Computed values

When Cs$_{2}$Zn$_{3}$CrP$_{4}$ (space group C222, orthorhombic) is calculated with GGA-PBE, the mean atomic volume is 24.5 A^3/atom.

We ran SevenNet-l3i5 (machine-learned potential) on bcc iron and found that its VRH shear modulus G is 56.67 GPa, its Young's modulus (Voigt–Reuss–Hill average) is 143.7 GPa, its second-order elastic constant C$_{11}$ is 134.7 GPa, its second-order elastic constant C$_{12}$ is 87.28 GPa and its second-order elastic constant C$_{44}$ is 100.2 GPa. In the lab, it shows a shear modulus of 82 GPa (α bcc), a Young's modulus of 205 GPa (polycrystal, mean of compiled measurements), a C11 of 237 GPa (α, single crystal), a C12 of 141 GPa (α, bcc, single crystal, 298 K) and a C44 of 116 GPa (bcc, 250 K).

When a two-dimensional (2D) nanosheet of GeBiInTe$_{4}$ is calculated with LDA, the computed minimum direct energy gap is 0.656 eV.

We ran GFN1-xTB (tight binding) on ZrPtSe$_{4}$ (space group P$\bar{3}$m1, trigonal) (remark: doubtful: it relaxed to a cell whose proportions differ from the given one's by over 8%) and found that its mean atomic volume is 21.1 A^3/atom.

We ran PW91 on ordered Ti$_{0.5}$Zr$_{0.5}$O$_{2}$ (space group Cmmm, orthorhombic) and found that its mean atomic volume is 11.9 A^3/atom.

When SnSiGe2 (space group P-4m2) (+3.6% uniaxial strain along [001]) is calculated with r²SCAN, the mean atomic volume is 25.2 A^3/atom.

We ran PET-OMat-S (machine-learned potential) on InB3N2As2 (space group R3m) and found that its mean atomic volume is 12.6 A^3/atom.

When ordered MnSi$_{0.25}$Ge$_{0.75}$ (space group R3, rhombohedral) (+1.5% biaxial strain in the (11-20) plane) is calculated with GGA-PBE, the DOS within ~0.2 eV of E$_{F}$ is 0.527 states/eV per atom, the spin polarization P close to the Fermi level is -13.14 %, the maximum local spin moment is 2.111 μ_B, the energy relative to the unstrained structure is 4.418 meV/atom and the direction-averaged in-plane stress σ$_{ip}$ (positive for tension) is 3.794 GPa.

We ran HSE06@PBE on Ba2ZrPbO6 (space group P4/mmm) (-0.5% biaxial strain in the (110) plane) (remark: doubtful: the step to a band edge, which was taken from another method's bands, may not hold here) and found that its computed energy gap is 2.72 eV.

We ran r²SCAN on Ti$_{2}$Sn$_{3}$O$_{10}$ (space group Cmm2, orthorhombic) and found that its formation energy is -2.42 eV per atom.

We ran MEAM (force field) on MnFe3 (space group P4/mmm) (+3% biaxial strain in the (100) plane) and found that its mean atomic volume is 12.2 A^3/atom.

When PtCu3Sn4 (space group P2/m) is calculated with GGA-PBEsol, the formation energy is -0.21 eV per atom.

When a two-dimensional (2D) nanosheet of ordered W$_{0.25}$Mo$_{0.75}$O$_{3}$ (+2% biaxial strain in its plane) is calculated with GGA-PBE, the computed minimum direct energy gap is 2.855 eV.

When ordered Ta$_{0.25}$Nb$_{0.75}$P (space group P3m1, trigonal) is calculated with GGA-PBEsol, the formation energy is -0.17 eV per atom.

We ran PET-MAD-S 1.6+D3(BJ) (machine-learned potential) on O1-nickel dioxide (space group P$\bar{3}$m1, trigonal) (+1% biaxial strain in the (0001) plane) and found that its energy relative to the unstrained structure is 2.739 meV/atom and its direction-averaged in-plane stress σ$_{ip}$ (positive for tension) is 4.245 GPa.

We ran HSE06@PBE on Y$_{2}$GeSiO$_{7}$ (space group C2/m, monoclinic) (-3% uniaxial strain along [100], other dimensions held) and found that its computed minimum direct energy gap is 6.398 eV.

When wurtzite InAs (space group P63mc) is calculated with GGA-PBE, the VRH shear modulus G is 24.15 GPa, the Young's modulus (Voigt–Reuss–Hill average) is 62.09 GPa, the second-order elastic constant C$_{11}$ is 83.03 GPa, the second-order elastic constant C$_{12}$ is 35.44 GPa, the second-order elastic constant C$_{13}$ is 25.11 GPa and the second-order elastic constant C$_{33}$ is 97.23 GPa. Experiment gives InAs (F-43m) a shear modulus of 30.5 GPa (isotropic average) and a Young's modulus of 74 GPa.

When Zr$_{2}$TiN$_{3}$ (space group C2/m, monoclinic) is calculated with GGA-PBE, the DOS within ~0.4 eV of E$_{F}$ is 0.349 states/eV per atom.

We ran r²SCAN on CdHgSSe (space group Pmm2, orthorhombic) and found that its formation energy is -0.51 eV per atom.

When 2H-Si$_{0.5}$Ge$_{0.5}$ is calculated with GGA-PBEsol (remark: without LO-TO splitting), the highest phonon wavenumber at q = 0 (without LO–TO splitting) is 405 cm-1. Measurements on Si0.5Ge0.5 (diamond-type random alloy, Fd-3m) find a highest zone-centre phonon of 490 cm⁻¹ (film, 300 K, Raman scattering).

When InYAl$_{2}$N$_{4}$ (space group Cm, monoclinic) is calculated with PET-OMAD-S (machine-learned potential), the compression modulus is 142 GPa.

We ran GGA-PBE on ZnCdSSe (space group Pm) (+1% uniaxial strain along [010]) and found that its hole conductivity effective mass (directional harmonic mean) is 0.253 m₀, its energy relative to the unstrained structure is 0.397 meV/atom and its tension-positive uniaxial stress is 0.595 GPa.

When ScGaO$_{3}$ (space group P6$_{3}$/mmc, hexagonal) is calculated with GGA-PBE, the energy per atom referenced to the R3c structure is -42.68 meV/atom.

We ran LDA on TaSiGe (space group F222, orthorhombic) and found that its DOS within ~0.2 eV of E$_{F}$ is 0.279 states/eV per atom.